First-principles data

We ran DFT-HSE06 on RbKGe2Cl6 (P2_1/m) and found that its computed bandgap energy is 4.55 eV.

We ran r2SCAN+rVV10 on ordered Ga0.2Al0.8As (Imm2) and found that its density is 4.04 g/cm3, its energy above the convex hull of competing phases is 2 meV atom⁻¹ and its atomisation energy per atom is 3.90 eV atom⁻¹.

As measured, InTeI (P21/c) has a volume of 38.96 Å³/atom (diffraction). We ran r2SCAN+rVV10 on InTeI (P3m1) and found that its volume per atom is 39.6 Å³/atom.

When Ca2HoSbO6 (Pc) is calculated with DFT-r2SCAN, the bulk elastic modulus is 133 GPa.

We ran r2SCAN+rVV10 on ZnC2O4 (P21/c) (remark: without LO-TO splitting) and found that its highest-frequency Γ mode without LO–TO splitting is 1633 cm^-1.

We ran r2SCAN+rVV10 on Tl5Te2I (I4/mcm) and found that its volume per atom is 34.6 Å³/atom.

We ran DFT-r2SCAN on CsLiPb2Te3 (R3m) and found that its volume per atom is 36.6 Å³/atom.

When iridarsenite (IrAs2) (P21/c) (temperature: 300) is calculated with DFT-r2SCAN, the phonon thermal conductivity κ_ph in the direction where it is highest, from the Boltzmann equation with r2SCAN at 300 K is 30.45 W/(m K), the lowest directional κ_L at 300 K (r2SCAN, phonon BTE) is 26.72 W/(m K), the r2SCAN Boltzmann-transport lattice thermal conductivity anisotropy (highest/lowest direction) at 300 K is 1.14, the isotopically pure average lattice thermal conductivity at 300 K (r2SCAN, BTE) is 29.34 W/(m K), the ⟨Γ/ω⟩ (phonon BTE, r2SCAN, 300 K) is 0.2 % and the proportion of κ_L due to wave-like phonon tunnelling at 300 K (Boltzmann equation, r2SCAN) is 0.0 %.

We ran DFT-HSE06 on Pb2ZnTeO6 (R-3) and found that its computed bandgap energy is 2.82 eV.

We ran DFT-r2SCAN on RbAlTe2 (I-42d) and found that its volume per atom is 37.9 Å³/atom.

When Sc3TaC2 (R-3m) is calculated with DFT-r2SCAN, the density is 5.81 g/cm3, the energy above the convex hull of competing phases is -7 meV atom⁻¹, the atomisation energy per atom is 6.49 eV atom⁻¹ and the electronic DOS g(E_F) is 0.51 per eV per atom.

When SnI2Cl6 (Imm2) is calculated with rev-vdW-DF2, the ΔE_f is -0.64 eV atom⁻¹.

When ScRh3Ir2 (P-3m1) is calculated with DFT-r2SCAN, the volume per atom is 14.5 Å³/atom.

We ran at 0 K, r2SCAN+rVV10 on wurtzite MgTe (P63mc) and found that its largest linear electro-optic coefficient at constant strain is 0.65 pm/V, its constant-strain EO figure of merit n³r in the most favorable direction is 7.3 pm/V and its maximum ratio of clamped n³r to the dielectric constant in the field direction is 0.98 pm/V.

We ran r2SCAN+rVV10 on Ba(SeH)I (P2_12_12_1) and found that its modulus of elasticity in shear is 13.3 GPa and its Young's modulus (Y) is 34.4 GPa.

We ran DFT-r2SCAN on Sr2Cu3O5 (Immm) and found that its energy width ΔE of the transparent range above the lowest plasmon resonance is 0.57 eV, its width of the photon-energy interval showing hyperbolic behaviour is 2.39 eV, its CIELAB chroma C*_ab is 19, its CIELAB lightness is 66, its CIE a* is -6 and its b* is 18.

We ran r2SCAN+rVV10 on Cs2ScInF6 (Fm-3m) and found that its computed bandgap energy is 4.23 eV.

We ran DFT-r2SCAN on Hf2BiP (P6_3/mmc) and found that its net spin moment is 0.00 μB per atom.

We ran DFT-r2SCAN on BaLaAl2O6 (P4/mmm) and found that its net spin moment is 0.10 μB per atom.

When CHAsO (P3m1) is calculated with DFT-HSE06, the computed bandgap energy is 3.54 eV.

When K2UO4 (I4/mmm) is calculated with r2SCAN+rVV10, the net spin moment is 0.00 μB per atom.

We ran DFT-r2SCAN on PaSe (Fm-3m) (nonmagnetic calculation) and found that its volume per atom is 23.6 Å³/atom.

In the lab, Ag2BiI5 (trigonal rudorffite, R-3m) shows a smallest direct gap of 1.9 eV (film, UV-Vis absorption). When Ag2BiI5 (I4/m) is calculated with DFT-HSE06, the computed smallest direct gap is 1.43 eV.

When In4Te4SeS (P1) is calculated with r2SCAN+rVV10, the electron density-of-states effective mass is 0.17 m_e, the m*_e along the lightest axis is 0.16 m_e, the m*_e along the heaviest axis is 0.20 m_e, the energy separation to the next conduction band at the CBM is 0.20 eV, the hole density-of-states effective mass is 0.84 m_e and the minimum eigenvalue of the hole effective-mass tensor is 0.23 m_e.